Simulation summary

When ScZrCo₂In (Cmmm) (at 7.5 GPa) is calculated with PBE, the mean atomic volume is 16.2 Å^3/atom.
When Ba₂CrReO₆ (Fm3̄m) is calculated with PBE (remark: doubtful), the mean atomic volume is 13.0 Å^3/atom.
Measurements on KBiO2 (C2/c) at ambient pressure find a volume of 18.92 Å³/atom (diffraction). We ran PBEsol on KBiO₂ (R3̄m) (at 15 GPa) and found that its mean atomic volume is 15.2 Å^3/atom.
We ran PET-OMat-S (machine-learned potential) on SnSi₆C₇ (R3m) (+1.5% uniaxial strain along [1-100]) and found that its mean atomic volume is 11.4 Å^3/atom.
We ran PET-OMAD-S (machine-learned potential) on Zr₃Ta₂Nb₂N₇ (R3m) and found that its mean atomic volume is 11.0 Å^3/atom.
We ran PET-OMat-S+D3(BJ) (machine-learned potential) on La₂TaNbO₈ (C2) and found that its mean atomic volume is 13.8 Å^3/atom.
When KLiNb₂O₆ (C2) (+1.6% biaxial strain in the (001) plane) is calculated with PET-MAD-S 1.6 (machine-learned potential), the mean atomic volume is 14.3 Å^3/atom.
When MgZnV₂F₁₀ (C2) is calculated with SevenNet-0 (machine-learned potential), the mean atomic volume is 13.2 Å^3/atom.
We ran r2SCAN on ordered Hf₀.₂₅Ti₀.₇₅Si₂ (Amm2) and found that its mean atomic volume is 14.7 Å^3/atom.
When TaNbC (P3m1) is calculated with r2SCAN, the mean atomic volume is 14.1 Å^3/atom.
Experimentally, Cu (Fm-3m) has a volume of 11.50 Å³/atom (diffraction). We ran r2SCAN on fcc Cu and found that its mean atomic volume is 11.5 Å^3/atom.
We ran RPBE on TiWAgCu (P4mm) and found that its mean atomic volume is 16.1 Å^3/atom.
We ran PET-OMat-S (machine-learned potential) on CdMn₂SnO₆ (P3̄m1) and found that its mean atomic volume is 12.5 Å^3/atom.
When InGaZnO₄ (R3m) (-1% biaxial strain in the (0001) plane) is calculated with PBEsol, the mean atomic volume is 11.6 Å^3/atom.
Measurements on TaRu (Pm-3m) find a volume of 16.19 Å³/atom (diffraction). When B2 TaRu (Pm-3m) is calculated with optB88-vdW, the mean atomic volume is 15.9 Å^3/atom.
When Ti₃W₃Ru₇ (R3m) (+2.4% biaxial strain in the (0001) plane) is calculated with PBEsol, the mean atomic volume is 15.2 Å^3/atom.
We ran PBE on Hf₃Ge₃N₈ (R3̄m) and found that its mean atomic volume is 12.0 Å^3/atom.
When InAlPSb (P3m1) (+1% biaxial strain in the (10-10) plane) is calculated with PET-OMat-S (machine-learned potential), the mean atomic volume is 28.3 Å^3/atom.
As measured, TiO2 (P42/mnm) at ambient pressure has a volume of 10.39 Å³/atom (300 K, diffraction). We ran GFN1-xTB (tight binding) on TiO₂(B) (at 4 GPa) and found that its mean atomic volume is 10.3 Å^3/atom.
We ran SevenNet-0 (machine-learned potential) on ordered InP₀.₇₅Sb₀.₂₅ (Amm2) (+2.4% uniaxial strain along [010]) and found that its mean atomic volume is 29.1 Å^3/atom.
When MgS (Fm-3m) is measured, the volume is 17.61 Å³/atom (diffraction). We ran LDA on MgS (F-43m) and found that its mean atomic volume is 21.9 Å^3/atom.
When HgZn₄S₃Se₂ (Cm) (+1% biaxial strain in the (0001) plane) is calculated with Stillinger-Weber (force field), the mean atomic volume is 22.2 Å^3/atom.
We ran PBEsol on ordered Sn₀.₅Si₀.₅O₂ (Cmmm) and found that its mean atomic volume is 9.9 Å^3/atom.
We ran PBE+D4 on AlBNAs (P6̄m2) and found that its mean atomic volume is 14.9 Å^3/atom.